Simulation summary

V2C [P-31m] by AM05 -> volume 10.6 Å³ per atom [experiment: V2C (Pbcn): volume 10.99 Å³/atom (diffraction)]
La-Pt-Cd compound LaPt₂Cd₂ [I4/mmm] by PBEsol -> resistivity at 300 K 20.5 μΩ cm